Calculated properties

RS-DDH gives ordered Mg0.25Zn0.75O (#65) (uniaxial strain ∥ [100]: -2.4%) a calculated minimum direct band gap of 3.574 eV. Experimentally, Mg0.25Zn0.75O (alloy, P63mc) has a band gap of 3.83 eV (film, optical absorption).
DD-RSH-CAM gives MgSnP2O8 (#12) (ε_biax = -0.5% in the (100) plane) a calculated minimum direct band gap of 7.514 eV.
MVS gives ordered GaAs0.5Sb0.5 (#115) a calculated minimum direct band gap of 1.499 eV. When GaAs0.5Sb0.5 (alloy, F-43m) is measured, the band gap is 0.81 eV.
TASK gives SrCa4CdTe6 (#12) a calculated minimum direct band gap of 2.557 eV.
r²SCAN predicts that CsNbS3 (#38) (remark: doubtful: it relaxed to a cell whose proportions differ from the given one's by over 8%) has a calculated minimum direct band gap of 2.124 eV.
HSE06 predicts that CdZn5S4Se2 (#156) has a calculated minimum direct band gap of 2.524 eV.
LDA gives InNbO4 (#65) a calculated minimum direct band gap of 2.059 eV.
evGW@r²SCAN predicts that ScInAl2N4 (#12) (ε_biax = -0.8% in the (100) plane) has a calculated minimum direct band gap of 3.846 eV.